Calculated properties

Q: What does optB88-vdW give for In3Ga2As5 in I-4m2 (-1.5% biaxial strain in the (100) plane)?
A: The V/N is 27.1 Å³/atom.

Task: estimate the optB88-vdW result for 1T-PtSe2 in P-3m1 (-1% biaxial strain in the (0001) plane) (remark: doubtful: it relaxed to a cell whose proportions differ from the given one's by over 8%).
Answer: V/N 22.1 Å³/atom
As measured, unstrained PtSe2 (P-3m1) has a volume of 20.18 Å³/atom (diffraction).

Task: estimate the PBE+D3(BJ) result for monoclinic SbB7N8 in Cm (+0.75% uniaxial strain along [010]).
Answer: V/N 11.4 Å³/atom

Task: estimate the PBE+D3(BJ) result for trigonal HfZrSe4 in P-3m1 (+1% biaxial strain in the (0001) plane).
Answer: V/N 24.6 Å³/atom

Task: estimate the PBEsol+U result for rhombohedral FeAlO3 in R32.
Answer: V/N 9.2 Å³/atom
In the lab, FeAlO3 (Pna21) shows a volume of 9.82 Å³/atom (30 K, diffraction).

Task: estimate the MACE-MPA-0 (machine-learned potential) result for trigonal InGa3Al2N6 in P3m1.
Answer: V/N 12.0 Å³/atom

Task: estimate the PET-MAD-S 1.6 (machine-learned potential) result for trigonal B3AlP3As in P3m1.
Answer: V/N 14.1 Å³/atom

Q: What does revTPSS give for trigonal Cd2SSe in P3m1 (+1% uniaxial strain along [0001])?
A: The V/N is 27.5 Å³/atom.

Task: estimate the PBE+D3(BJ) result for antifluorite Na2Se.
Answer: V/N 25.6 Å³/atom
Experiment gives it a volume of 26.31 Å³/atom (diffraction).

Task: estimate the DFT (PBE) result for monoclinic Li2HfWO6 in C2 (-1.6% uniaxial strain along [001]).
Answer: V/N 12.4 Å³/atom

Task: estimate the DFT (PBE) result for tetragonal Sr2FeOsO6 in P4/mmm (P4/mmm order with 67% unlike pairs).
Answer: V/N 12.4 Å³/atom

Q: What does PET-OMAD-S (machine-learned potential) give for tetragonal TaZrN in P4/nmm?
A: The V/N is 14.5 Å³/atom.

Q: What does PET-OMat-S (machine-learned potential) give for trigonal MgZnTe2 in P3m1 (+1% biaxial strain in the (0001) plane)?
A: The V/N is 32.5 Å³/atom.

Task: estimate the DFT (PBEsol) result for orthorhombic BaGe in Cmcm.
Answer: V/N 31.7 Å³/atom
As measured, it has a volume of 32.45 Å³/atom (diffraction).

Q: What does DFT (PBEsol) give for tetragonal BaTiO3?
A: The V/N is 12.7 Å³/atom.
Measurements on BaTiO3 (P4mm) find a volume of 12.81 Å³/atom (298 K, diffraction).

Q: What does LAK give for MgSnO2 in P21/m (+1% uniaxial strain along [010])?
A: The V/N is 17.0 Å³/atom.

Task: estimate the MACE-MPA-0 (machine-learned potential) result for Li5BiO in F-43m.
Answer: V/N 17.7 Å³/atom

Q: What does PET-OMAD-S (machine-learned potential) give for cubic HfO2 in Pa-3?
A: The V/N is 11.2 Å³/atom.
As measured, HfO2 (P21/c) has a volume of 11.53 Å³/atom (diffraction).

Task: estimate the MACE-MPA-0+D3(BJ) (machine-learned potential) result for HgZnS2 in Cm (+1.5% uniaxial strain along [010]).
Answer: V/N 22.6 Å³/atom

Q: What does DFT (PBE) give for tetragonal WTiO4 in I-4m2 (-2% biaxial strain in the (001) plane)?
A: The V/N is 10.9 Å³/atom.

Task: estimate the r2SCAN+rVV10 result for Ge3Bi2Te6 in R3m (+1% biaxial strain in the (0001) plane).
Answer: V/N 30.8 Å³/atom
Experiment gives unstrained Ge3Bi2Te6 (R3m) a volume of 28.37 Å³/atom (diffraction).

Q: What does MACE-MPA-0 (machine-learned potential) give for orthorhombic In2BAs3 in Imm2?
A: The V/N is 23.9 Å³/atom.

Q: What does DFT (PBE) give for 4H-ZnS?
A: The V/N is 20.2 Å³/atom.
In the lab, it shows a volume of 19.81 Å³/atom (4-layer polytype, diffraction).

Task: estimate the PET-OMat-S (machine-learned potential) result for tetragonal TiNb3CN3 in P4/mmm (+1% biaxial strain in the (001) plane).
Answer: V/N 11.0 Å³/atom